Simulation summary

Crystal; Symmetry; System; lab value; Theory; Remark; Result
LiH2AsOF6; Imma; neutral F vacancy (site 1 of 2), 44-atom cell, from the pure elements; -; AM05; doubtful: it includes the strain energy of another functional's geometry; energy of formation 3.43 eV
cubic WO2 (110) surface; Fm-3m; 13.8-Å-thick slab; -; PBEsol; -; calculated band gap 0.00 eV
SnGe3Si; R3m; -; -; OFR2; -; mean density of states in a window of roughly ±0.4 eV centred on EF 0.053 states/eV per atom
monoclinic MgMnBi2S4Br2 (110) surface; C2/m; 11.1-Å-thick slab; -; PBEsol; not the ground state; E_vac − E_VBM 4.87 eV
Ca2MgRh3; -; slab cut parallel to the (10-10) plane, ≈10-Å-thick layer with the outermost Ca substituted by Sr, indices in the ordered crystal's lattice basis; -; HSE06; -; mean density of states in a window of roughly ±0.2 eV centred on EF 0.496 states/eV per atom
tetragonal ReSSe; I-4m2; -; ReSSe (alloy, P-1): optical gap = 1.39 eV (exciton peak in optical absorption); HSE06; -; "calculated maximum bandgap in the neighbourhood of the Fermi energy 1.028 eV; calculated occupied-unoccupied gap 1.028 eV"
tetragonal MgRh2Al (110) surface; P4/mmm; 8.5-Å-thick slab; -; r2SCAN+SOC; -; mean density of states in a window of roughly ±0.2 eV centred on EF 0.496 states/eV per atom
monoclinic PbSnSSe; P2/m; neutral v_{Pb} (next to 4 S and 2 Se), 32-atom host supercell; -; HSE06; -; "calculated maximum bandgap in the neighbourhood of the Fermi energy 0.216 eV; calculated occupied-unoccupied gap 0.000 eV"
rhombohedral ZrSe2; R-3m; -; ZrSe2 (P-3m1): smallest direct gap = 1.61 eV; N12-SX; -; calculated lowest direct band-gap energy E_dir 1.956 eV
monoclinic AuBiOSe; P21; Te_{Se} (site 1 of 2), 1 of 8 replaced; -; PBEsol; -; substitution energy 0.36 eV
monoclinic AuCu7Sn8; P2/m; -; -; r2SCAN; -; "unit-cell parameter a 5.089 Å; b 8.335 Å; lattice parameter c 7.225 Å"
Rb2PdH4; I4/mmm; (100) surface, 6.0 Å film; -; r2SCAN+rVV10; -; E_vac − E_VBM 4.57 eV
monoclinic FeCr2S4 (001) surface; C2/m; 10.2-Å-thick slab; -; PBEsol+DMFT; -; "largest long-lived d-shell local moment in the paramagnetic state 3.741 Bohr magnetons; maximum instantaneous local moment of a d shell 3.904 Bohr magnetons"
eta2-AlCu; C2/m; -; -; r2SCAN+SOC; doubtful; mean density of states in a window of roughly ±0.4 eV centred on EF 0.184 states/eV per atom
tetragonal Ti4PtZn (101) surface; P4/mmm; 8.9-Å-thick slab; -; LDA; doubtful: it includes the strain energy of another functional's geometry; surface energy per unit area 2.31 J m⁻²
tetragonal PtGaSi (100) surface; P4/nmm; 10.3-Å-thick slab; -; PBEsol; -; WF 4.71 eV
TiBr2; -; substitutional vanadium on the titanium site in a sheet, x_V = 25%; -; PBEsol; doubtful: the cell's symmetry or starting geometry may have kept it from a lower structure; electron affinity (EA) 3.93 eV
tetragonal Fe4Pt3Ni (110) surface; P4/mmm; 9.4-Å-thick slab; -; SOGGA; -; WF 4.89 eV
tetragonal BaAu2AlSn; P4/nmm; neutral v_{Sn}, supercell size: 30 atoms, reference: pure elements; -; PET-OMat-S (machine-learned potential); -; energy of formation 0.90 eV
monoclinic Co5Ni2 (001) surface; C2/m; 5.4-Å-thick slab; -; PBEsol; -; WF 4.38 eV
monoclinic FeCo7Ni4; Cm; Cu_{Ni} (next to 3 Co, 2 Fe and 7 Ni), 1 of 12 replaced; -; PBEsol; -; "mean density of states in a window of roughly ±0.4 eV centred on EF 1.099 states/eV per atom; near-EF spin polarization -58.01 %; net magnetic moment of the simulation cell (spin only) 48.89 Bohr magnetons; largest single-site spin moment (m_max) 2.526 Bohr magnetons"
orthorhombic HfZr2CoNi2Al3; Amm2; -; -; HSE06; -; calculated band gap 0.00 eV
cubic Zr2TiAl (110) surface; Fm-3m; 7.2-Å-thick slab; -; PBEsol; -; WF 4.17 eV
rhombohedral BaSnF6; R-3m; -; -; r2SCAN; -; median optical transition energy 14.28 eV
trigonal Sc3In2AlN6; P-3m1; P_{N} (site 3 of 3), 1 of 18 replaced; -; HSE06; -; "calculated maximum bandgap in the neighbourhood of the Fermi energy 2.013 eV; calculated occupied-unoccupied gap 2.013 eV"
orthorhombic Pd2Au5Zn; Pbam; Ni_{Au} (site 3 of 3), 1 of 20 replaced; -; HSE06; -; substitution energy 0.69 eV
monoclinic In2Al2NP3; Cm; -; -; PBEsol; -; cell volume per atom 20.3 Å³/atom
alpha-Ti (10-11) surface; -; 6.6-Å-thick slab; Ti (P63/mmc): mean surface energy = 1.7 J/m²; HSE06; doubtful: it includes the strain energy of another functional's geometry; surface energy per unit area 2.21 J m⁻²
NbV4In; F-43m; neutral Nb vacancy, 24-atom cell, from the pure elements; -; PBEsol; -; energy of formation 3.28 eV
tetragonal BaAuSn3; I4mm; -; -; r2SCAN+SOC; -; mean density of states in a window of roughly ±0.4 eV centred on EF 0.287 states/eV per atom
tetragonal FePtCu2; I-4m2; -; -; PBEsol; -; net magnetic moment μ 0.83 μB per atom
trigonal Sn3Pt2S10; P-3m1; neutral Sn_{i}, 45-atom host supercell; -; HSE06+D3(BJ); -; "calculated maximum bandgap in the neighbourhood of the Fermi energy 0.327 eV; calculated occupied-unoccupied gap 0.000 eV"